First-principles data

At the WC level, Sr₂AgO₂Br (112̄0) (space group R3̄m) (slab thickness = 4.0 Å) shows an ionization potential of 3.7 eV.
According to DFT (r2SCAN), BaAl₂Ge₂ (101) (space group I4/mmm) (slab thickness = 4.0 Å) has an ionization potential of 4.2 eV.
At the hybrid DFT (HSE06) level, the (110) surface of MgHfPt2Bi2 (space group I-42d) (9.1 Å film) shows an ionization potential of 4.2 eV.
According to r2SCAN+D3(BJ), an isolated sheet of ordered In₀.₇₅Ga₀.₂₅Se₀.₅S₀.₅ (space group Pm) (2-layer slab) (remark: doubtful) has an ionization potential of 6.2 eV.
At the DFT (LDA) level, the (100) surface of Ca2MgS3 (space group Immm) (11.6 Å film) shows an ionization potential of 4.8 eV.
According to hybrid DFT (HSE06), a (110)-oriented film of Al₂Se₃ (~7 Å thick, outermost Se replaced by S) has an ionization potential of 7.1 eV.
According to hybrid DFT (HSE06), AgIn₂PSe₂ (100) (space group I4̄m2) (slab thickness = 4.2 Å) has an ionization potential of 5.1 eV.
When Cu2SnS3 (Cc) is measured, the ionisation energy is 5.18 eV (powder, photoemission yield spectroscopy). At the DFT (r2SCAN) level, the (100) surface of Cu2SnS3 (space group Cmc21) (11.4 Å film) shows an ionization potential of 5.0 eV.
At the DFT (r2SCAN) level, Sc₂Zr₂O₇ (110) (space group C2/m) (slab thickness = 5.3 Å) shows an ionization potential of 6.9 eV.
According to HISS, ordered Mg₀.₂₅Cd₀.₅Zn₀.₂₅O (010) (space group C2/m) (slab thickness = 6.3 Å) has an ionization potential of 6.0 eV.
According to DFT (LDA), an isolated sheet of ordered SnS₀.₂₅Se₁.₇₅ (space group Cm) (2-layer slab) (remark: doubtful) has an ionization potential of 6.0 eV.
At the DFT (r2SCAN) level, Cs₂HfCl₄Br₂ (001) (space group C2/m) (slab thickness = 12.2 Å) shows an ionization potential of 6.8 eV.
At the hybrid DFT (HSE06) level, Rb₂CaCl₂I₂ (100) (space group I4/mmm) (slab thickness = 8.0 Å) shows an ionization potential of 5.9 eV.
At the hybrid DFT (HSE06) level, LiPoO₂Br (001) (space group P2₁/m) (slab thickness = 7.2 Å) shows an ionization potential of 6.5 eV.
At the DFT (LDA) level, KScO₂ (112̄0) (space group P6₃/mmc) (slab thickness = 4.8 Å) shows an ionization potential of 3.6 eV.
According to DFT (r2SCAN), an O substitutional on F (site 6 of 6) in a sheet of CuV₂F₁₂ (O doping level: 2.08%) (remark: doubtful) has an ionization potential of 8.2 eV.
According to hybrid DFT (HSE06), MgCd₂Se₃ (100) (space group C2/m) (slab thickness = 11.8 Å) has an ionization potential of 5.5 eV.
According to hybrid DFT (HSE06), the (110) surface of BiAsSe (space group Pnma) (5.2 Å film) has an ionization potential of 4.6 eV.
According to DFT (r2SCAN), the (11-20) surface of BaCuBi (space group P-6m2) (11.6 Å film) has an ionization potential of 3.3 eV.
At the r2SCAN+rVV10 level, the (10-10) surface of wurtzite LiBr (space group P63mc) (14.3 Å film) shows an ionization potential of 7.4 eV.
According to HSE12s, SrInAlGe₂ (112̄0) (space group P3m1) (slab thickness = 6.5 Å) has an ionization potential of 4.0 eV.
According to r2SCAN+D3(BJ), an isolated sheet of As (space group P3̄m1) (1-layer-thick film) has an ionization potential of 5.7 eV.
At the HISS level, CoPSe (100) (space group P2₁/c) (slab thickness = 11.1 Å) shows an ionization potential of 5.5 eV.
According to DFT-PBEsol, Pb₄SnS₅ (100) (space group I4/m) (slab thickness = 18.6 Å) (remark: doubtful: the cells may differ in a second way, such as a distortion that only some of them made, so their differences needn't come from the stated change) has an ionization potential of 4.4 eV.